Computed values

Formula & Symmetry & Case & Functional & Remark & Result & expt. \\
\hline
LaMoN3 & P21/m & +2% biaxial strain in the (001) plane & HSE06 & - & longest distance from La to its first shell of neighbours 2.579 Å & - \\
BaCrSe3 & Pm-3m, cubic & - & PBEsol+DMFT & not the ground state & largest lasting moment of a d shell in the paramagnet 3.082 μB; largest instantaneous moment of a d shell 3.340 μB & - \\
NiZrGeAs & P4/nmm, tetragonal & pressurized to 2 GPa & MACE-MPA-0 (machine-learned potential) & - & volume 16.1 Å³/atom & - \\
W3Au & Pm-3n, cubic & +1.6% strain along the [111] axis, no transverse cell relaxation & HSE06 & - & calculated band gap 0.00 eV & - \\
Al3AuO6 & P-1, triclinic & pressurized to 2 GPa & r2SCAN & - & reflectance at 589 nm 16.47 %; refractive index at 589 nm 2.365; extinction coefficient at 589 nm 0.053; refractive index at 193 nm 1.562; extinction coefficient at 193 nm 0.952 & - \\
SnIBr2 & C2/m, monoclinic & -1% equibiaxial strain in (001) & rev-vdW-DF2 & - & energy relative to the unstrained cell 0.666 meV/atom; mean in-plane stress, positive in tension -0.213 GPa & - \\
Cr3NbHf2N6 & P3m1, trigonal & - & r2SCAN & - & net magnetic moment 0.66 μB/atom & - \\
VIr4Ni3 & I4/mmm & - & PBEsol & - & bulk modulus 306 GPa & - \\
Sn3N4 & Pnma, orthorhombic & - & HSE06 & doubtful & hole mass (harmonic mean over directions) 0.850 m_e & - \\
Ni3AgSn2Sb & Cm & +3% biaxial strain in the (100) plane, other dimensions held & HSE06 & - & calculated band gap 0.00 eV & - \\
PtN2O2 & R-3m & - & HSE06 & - & calculated band gap 3.29 eV & - \\
Fe2NiPt & P4/mmm, tetragonal & - & LDA & - & net magnetic moment 1.54 μB/atom & - \\
In2PbC & P6_3/mmc, hexagonal & lattice parameters set to In2SnC values & LDA & - & density of states within about 0.2 eV of the Fermi level 0.244 states/eV per atom & - \\
Zr3Pt4P4 & I-42m, tetragonal & - & PET-OMat-S (machine-learned potential) & without LO-TO splitting & highest zone-center phonon frequency 300 cm-1 & - \\
AuCu5 & P-62m, hexagonal & - & TM & - & volume 12.3 Å³/atom & - \\
VNi5Cu2 & I4/mmm, tetragonal & +1.2% equibiaxial strain in (001) & LDA & - & density of states within about 0.2 eV of the Fermi level 0.677 states/eV per atom & - \\
C3H3BrN2O3 & P2_1/m, monoclinic & -0.5% equibiaxial strain in (001) & LDA & - & mean electron effective mass 4.70 m_e & - \\
Ga2Al4P5As & Cm & - & GFN1-xTB (tight binding) & without LO-TO splitting & highest zone-center phonon frequency 400 cm-1 & - \\
ordered Mg0.5Zn0.5S0.875Se0.125 & P3m1, trigonal & - & DD-RSH-CAM & - & calculated smallest direct gap 3.790 eV & - \\
Heusler MnNi2Sb & Fm-3m & +2% uniaxial strain along [001] & PBEsol & - & volume 13.3 Å³/atom & unstrained MnNi2Sb (Fm-3m): volume = 13.50 Å³/atom (diffraction) \\
PtAl4Sn & P4/mmm & - & RPA@r²SCAN & - & formation energy -0.43 eV/atom & - \\
wolframite-type MnMoO4 & P2/c, monoclinic & -0.75% equibiaxial strain in (001) & MACE-MPA-0 (machine-learned potential) & - & volume 12.0 Å³/atom & unstrained MnMoO4 (C2/m): volume = 14.23 Å³/atom (diffraction) \\
BeAs2 & C2/c, monoclinic & +1.6% biaxial (001) strain at constant perpendicular cell length & PBEsol+D3(BJ) & - & calculated smallest direct gap 0.273 eV & - \\
TiFe2Si3 & Cmmm, orthorhombic & - & PBEsol & - & bulk modulus 171 GPa & - \\